First-principles data

Calculations on monoclinic SiTeS [P2_1/c] with vdW-DF-cx yield a computed direct band gap of 1.76 eV. With HSE, we obtain for MgCaGeO4 olivine a computed direct band gap of 5.59 eV, a computed band gap with SOC of 5.58 eV, a mass density of 3.71 g/cm3 and an E_compound − E_competing phases of -6 meV per atom. Calculations on kesterite-type ZnAg2GeS4 with r²SCANh yield a computed direct band gap of 2.16 eV, a computed band gap with SOC of 2.15 eV, a mass density of 4.66 g/cm3 and an E_compound − E_competing phases of -20 meV per atom. As measured, ZnAg2GeS4 (phase not stated) has a band gap of 2.5 eV (powder). As measured, ZnAg2GeS4 (tetragonal) has a density of 4.6799 g/cm³ (calculated from X-ray cell). As measured, ZnAg2GeS4 (tetragonal, I-42m) has a band gap of 2.5 eV. With HSE, we obtain for Lu2CdSe4 [Fd-3m] a computed direct band gap of 1.51 eV. With HSE, we obtain for tetragonal CdCuAgSiTe4 [I-4] a computed direct band gap of 1.17 eV and a computed band gap with SOC of 0.94 eV. Calculations on Ba3MgTa2O9 [P-3m1] with HSE yield a computed direct band gap of 5.11 eV, a computed band gap with SOC of 4.86 eV, a mass density of 7.64 g/cm3 and an E_compound − E_competing phases of -59 meV per atom. Measurements on it find a density of 7.636 g/cm³ (1:2 ordered hexagonal perovskite, theoretical density from lattice parameters). Calculations on tetragonal BeZnSe2 [I-42d] with HSE yield a computed direct band gap of 3.58 eV. Calculations on orthorhombic TaDy3O7 [C222_1] with r²SCAN0 (remark: 4f levels left out) yield a computed direct band gap of 6.56 eV. With HSE, we obtain for CdZn3S4 [P-43m] a computed direct band gap of 2.88 eV, a computed band gap with SOC of 2.85 eV, a mass density of 4.27 g/cm3 and an E_compound − E_competing phases of 16 meV per atom. Measurements on Cd0.25Zn0.75S (alloy, P63mc) find a band gap of 3.2 eV (film, optical absorption). With HSE, we obtain for orthorhombic AlInN2 [Pmc2_1] a computed direct band gap of 2.56 eV, a mass density of 5.56 g/cm3 and an E_compound − E_competing phases of 78 meV per atom. In the lab, Al0.5In0.5N (alloy, wurtzite, P63mc) shows an optical gap of 2.56 eV (film, sputtered on sapphire, degenerate n-type 10^20-10^21 cm-3, Burstein-Moss shifted). With HSE, we obtain for tetragonal CaHBr [P4/nmm] a computed direct band gap of 5.19 eV and a computed band gap with SOC of 5.14 eV. Calculations on orthorhombic Tm2Te3 [Fddd] with HSE (remark: 4f levels left out) yield a computed direct band gap of 1.09 eV. Calculations on monoclinic SnNa4Ge2S6 [C2] with HSE yield a computed direct band gap of 2.87 eV, a computed band gap with SOC of 2.68 eV, a mass density of 2.96 g/cm3 and an E_compound − E_competing phases of 4 meV per atom. In experiments on SnNa4Ge2S6 (monoclinic), the band gap is 2.06 eV and the density is 3.054 g/cm³ (calculated from X-ray cell). Calculations on ZnZrNb2O8 [P2] with HSE yield a computed direct band gap of 4.92 eV and a computed band gap with SOC of 4.85 eV. With HSE, we obtain for tetragonal Zn2TeS [I-42d] a computed direct band gap of 2.50 eV. Calculations on rhombohedral TlSbF6 [R-3m] with HSE yield a computed direct band gap of 5.66 eV. With HSE, we obtain for tetragonal Sn3NaK3Se8 [P4/nbm] a computed direct band gap of 2.40 eV. With PBE0, we obtain for YVO3 [Pnma] a computed direct band gap of 3.19 eV, a mass density of 5.57 g/cm3 and an E_compound − E_competing phases of -32 meV per atom. Experiment gives YVO3 (Pnma) a band gap of 1.6 eV (orthorhombic distorted perovskite, single crystal, spectroscopic ellipsometry). Calculations on trigonal MnLaSbO6 [P312] with r²SCAN+U yield a computed direct band gap of 3.07 eV. With r²SCAN0, we obtain for Ge19Sb4I4 [P-43n] a computed direct band gap of 2.55 eV, a computed band gap with SOC of 2.41 eV, a mass density of 6.13 g/cm3 and an E_compound − E_competing phases of 5 meV per atom. In the lab, Ge19Sb4I4 (phase not stated) shows a band gap of 1.16 eV (298 K). In the lab, Ge19Sb4I4 (phase not stated) shows a density of 6.1 g/cm³ (X-ray density from lattice parameters). Calculations on YSc(BO3)2 [R-3] with HSE yield a computed direct band gap of 6.60 eV, a computed band gap with SOC of 6.60 eV, a mass density of 3.83 g/cm3 and an E_compound − E_competing phases of 13 meV per atom. With HSE, we obtain for orthorhombic Pb2SrBaO6 [Pmc2_1] a computed direct band gap of 1.09 eV and a computed band gap with SOC of 1.07 eV. Calculations on tetragonal Zr3GeO8 [I-42m] with PBE0 yield a computed direct band gap of 6.74 eV, a mass density of 6.03 g/cm3 and an E_compound − E_competing phases of 5 meV per atom. With HSE, we obtain for cubic AlSb a computed direct band gap of 2.31 eV and a computed band gap with SOC of 1.54 eV. In experiments on AlSb (F-43m), the smallest direct gap is 2.3 eV (zincblende, 295 K, critical point E0, electroreflectance) and the band gap is 1.6 eV (zincblende, 0 K). With HSE, we obtain for tetragonal TiAg2Cs2S4 [P4_2/mcm] a computed direct band gap of 2.88 eV. With HSE, we obtain for K2PbO3 [Cmc21] a computed direct band gap of 2.80 eV. Calculations on monoclinic SnSe2O6 [P2_1/c] with HSE yield a computed direct band gap of 5.38 eV and a computed band gap with SOC of 5.30 eV. Calculations on AgBi2Se3Cl [C2/m] with HSE yield a computed direct band gap of 1.02 eV. Calculations on orthorhombic Lu2BaO4 [Cmcm] with HSE yield a computed direct band gap of 4.43 eV. With HSE, we obtain for trigonal LiSbTeO6 [P-31c] a computed direct band gap of 4.55 eV. With HSE, we obtain for orthorhombic MgSiAsP [I2_12_12_1] a computed direct band gap of 1.89 eV, a mass density of 2.98 g/cm3 and an E_compound − E_competing phases of 6 meV per atom. With HSE, we obtain for β-GaSe [P6_3/mmc] a computed direct band gap of 1.71 eV. Measurements on it find a smallest direct gap of 1.97 eV (powder, diffuse reflectance).